DFT results

[r²SCAN+rVV10] InZrS3 (space group P-31m): volume = 25.6 Å³/atom
[r2SCAN] CoIr2Se4 (space group Fd-3m): largest atomic moment = 2.18 μB, magnetisation = 0.00 T, lead of parallel spins over the best other order = -93 meV per magnetic atom
[HSE06] RbNaAl₂(CN₂)₄ (space group P4₁22): theoretical band gap = 5.28 eV
[phonons alone in r²SCAN, at 300 K] Zr₅ReOs₄ (space group C2/m): mean free path of electrons at 300 K in r2SCAN = 56.1 nm
[r2SCAN] Ca₄MgRu (space group F4̄3m): width of the hyperbolic range of photon energy = 0.00 eV, chroma C* = 3, lightness L* = 86, redness a* = 0.00, yellowness b* = 3, least plasma energy over polarisations = 1.42 eV
[r2SCAN] DyTaN₂Se (space group P3m1) (remark: 4f levels left out): theoretical Kane energy of the transition across the least direct gap = 0.09 eV
[vdW-DF-cx] La2GeTe7 (space group Cmm2): volume = 30.7 Å³/atom
[r2SCAN] Mn₂CoB₂ (space group Cmmm): depth of absorption at 30.4 nm by TDDFT = 22.9 nm, depth of absorption at 58.4 nm by TDDFT = 6.7 nm, reflectance at 30.4 nm by TDDFT = 0.82 %, reflectance at 58.4 nm by TDDFT = 24.5 %
[Boltzmann equation in r²SCAN+U] MgNi₄O₈ (space group R3̄m): share of the lattice thermal conductivity that is tunnelling between modes at 300 K by the Boltzmann equation in r2SCAN+U = 1.08 %, mean width of the phonons, as a share of their frequency, at 300 K by the Boltzmann equation in r2SCAN+U = 0.64 %
[HSE06] ZnThN₂ (space group R3̄m), temperature: 300: lattice thermal conductivity along c at 300 K by the Boltzmann equation in HSE06 = 23.00 W/(m K)
[r2SCAN] Be₂GeSiN₄ (space group C222₁): formation energy = -1.04 eV/atom
[r²SCAN with the gap of HSE06, with independent particles] CdIn7Ga2ON9 (space group P1): film's extinction coefficient k at 193 nm = 1.13, film's refractive index n at 193 nm = 2.24
[HSE06] Ac₄Si₃ (space group I4̄3d): magnetic moment = 0.00 μB/atom
[r2SCAN] KBeInSiS4 (space group C2): volume = 24.6 Å³/atom
[r²SCAN+DMFT at 600 K with no U on the anions] rutile TaO2 (space group P42/mnm), double counting: following, kelvin: 600, wavelength: 633: paramagnet's gap in DMFT's optics = 0.0 eV, reflectance at 633 nm by DMFT = 36 %, absorption coefficient at 633 nm by DMFT = 28.2 per μm, weight of the conductivity under 0.5 eV by DMFT, as a share of the bands' = 91 %, solar absorptance of a metal's flat surface by DMFT = 55 %, daylight transmittance of a metal's 10 nm film by DMFT = 86 % [experimental value: TaO2 (P42/mnm): band gap 0.3 eV (film, spectroscopic ellipsometry)]
[PBEsol] V4N5 (space group P63/mmc): density = 6.07 g/cm³, energy above competing phases = 79 meV/atom, states at Fermi level = 0.62 per eV per atom
[r2SCAN] Ca₂BiNbO₆ (space group P2₁/c), (0 1 0) surface plane: surface energy = 0.77 J/m2
[Boltzmann equation in PET-MAD, on a structure that the potential relaxed and DFT didn't] PdO (space group P42/mmc), temperature: 300: mean lattice thermal conductivity at 300 K by the Boltzmann equation in a learned potential = 73.55 W/(m K), lattice thermal conductivity in its best direction at 300 K by the Boltzmann equation in a learned potential = 79.65 W/(m K), lattice thermal conductivity in its worst direction at 300 K by the Boltzmann equation in a learned potential = 70.49 W/(m K), ratio of the best direction's lattice thermal conductivity to the worst's at 300 K by the Boltzmann equation in a learned potential = 1.13, mean lattice thermal conductivity with one isotope of each element at 300 K by the Boltzmann equation in a learned potential = 86.55 W/(m K), mean width of the phonons, as a share of their frequency, at 300 K by the Boltzmann equation in a learned potential = 0.35 %
[anisotropic Eliashberg theory in r²SCAN] Al₃B₄ (space group R3̄m), spin-orbit: if heavy: superconducting temperature by anisotropic Eliashberg theory in r2SCAN, with any correction for spin-orbit coupling = 3.2 K
[r2SCAN] Ti₄VC₄ (space group C2/m): density = 4.91 g/cm³, cohesive energy = 6.87 eV/atom, states at Fermi level = 0.332 per eV per atom
[Boltzmann equation in r²SCAN] YAgSe₂ (space group P3m1), temperature: 300: mean width of the phonons, as a share of their frequency, at 300 K by the Boltzmann equation in r2SCAN = 9.10 %
[r²SCAN with independent particles and HSE06's gap, at long wavelengths] LiMg11HgAu5Al6O24 (space group P-1): long-wave birefringence by independent particles = 0.253, long-wave refractive index by independent particles = 2.22
[r²SCAN+rVV10] Ca₂TiSn₂O₈ (space group C2/m): formation energy = -2.71 eV/atom
[r²SCAN+rVV10] TiNiSb (space group P6₃mc): shear modulus = 67 GPa, Young's modulus = 174 GPa
[r2SCAN] CaIr4Sn2Sb10 (space group P1): volume = 24.2 Å³/atom
[r2SCAN] NiSc₄N₃ (space group P4/mmm): magnetic moment = 0.00 μB/atom
[r2SCAN] SrGa₂As₂ (space group P6₃/mmc), (101̄1) surface plane (remark: may be polar): surface energy = 0.77 J/m2
[r2SCAN] Mg₅CdS₆ (space group C2/m): magnetic moment = 0.00 μB/atom
[r2SCAN] Fe₅AlSi₄ (space group P4/mmm): spin polarisation of the current, negative for the minority spin = 0.00 %, lowest plasma frequency of any direction = 3.20 eV, highest plasma frequency of any direction = 4.38 eV, resistivity times mean free path = 19.1 10⁻¹⁶ Ω m², resistivity times mean free path, along the best axis = 16.3 10⁻¹⁶ Ω m², resistivity times mean free path, along the worst axis = 29.7 10⁻¹⁶ Ω m²
[HSE06+D3] ZnBr₂ (zinc bromide) (space group Ibam): magnetic moment = 0.00 μB/atom
[Boltzmann equation in PET-OMat, on a structure that the potential relaxed and DFT didn't] Cu₃WO₆ (space group Pa3̄), temperature: 300: share of the lattice thermal conductivity that is tunnelling between modes at 300 K by the Boltzmann equation in a learned potential = 30.00 %, share of the heat-carrying phonons' scattering that is by four-phonon collisions at 300 K by the Boltzmann equation in a learned potential = 13.0 %, free path beyond which half of the heat is carried at 300 K by the Boltzmann equation in a learned potential = 32.4 nm, lattice thermal conductivity along a at 300 K by the Boltzmann equation in a learned potential = 1.48 W/(m K), lattice thermal conductivity along b at 300 K by the Boltzmann equation in a learned potential = 1.48 W/(m K), lattice thermal conductivity along c at 300 K by the Boltzmann equation in a learned potential = 1.48 W/(m K)
[r2SCAN] BaCa₂PN (space group P6₃/mmc), (101̄2) surface plane (remark: perhaps lowered by a distortion): surface energy = 0.76 J/m2